DFT results

| Formula | Symmetry | lab value | Method | Result |
|---|---|---|---|---|
| BaAu$_2$Se$_2$ | Pnma | - | r2SCAN+rVV10 | calculated bandgap energy 1.59 eV |
| Pb$_3$O$_2$S | I4/mmm | - | HSE06 | calculated bandgap energy 0.43 eV |
| Y$_2$Os$_3$Ir | P6$_3$/mmc | - | PBE | calculated density 14.37 g/cm³; formation energy ΔE$_{cp}$ relative to the most competing phases -12 meV per atom; cohesion energy 7.26 eV atom⁻¹; density of states at the Fermi level 0.88 per eV per atom |
| Cs$_2$Mn$_3$S$_4$ | Ibam | - | PBE | formation energy from the elements -0.95 eV atom⁻¹ |
| molybdenum trioxide | Pm | MoO3 (orthorhombic alpha-MoO3, Pnma): band gap 3.2 eV | HSE06 | calculated bandgap energy 1.35 eV |
| CsRb$_2$F$_6$ | C2/m | - | PBE0 | maximum atomic magnetic moment μ$_{max}$ 0.48 μB; spontaneous magnetization 0.06 T; energy by which FM order is favored over the best competing order 0.0 meV per magnetic atom |
| sodium aurate | C2/m | - | r2SCAN+rVV10 | formation energy from the elements -0.92 eV atom⁻¹ |
| Na2PtC2 | P-3m1 | - | r2SCAN+rVV10 | calculated bandgap energy 0.39 eV |
| ZrMoPd$_6$ | P6$_3$/mmc | - | r2SCAN | total magnetic moment per atom 0.29 μB/atom |
| Na$_2$LiYF$_6$ | P2$_1$/c | - | r2SCAN | calculated bandgap energy 7.88 eV |
| ErRh₂Si | Pnma | - | PBE | formation energy from the elements -1.01 eV atom⁻¹ |
| FeMoO₅ | Cm | - | r2SCAN | total magnetic moment per atom 0.00 μB/atom |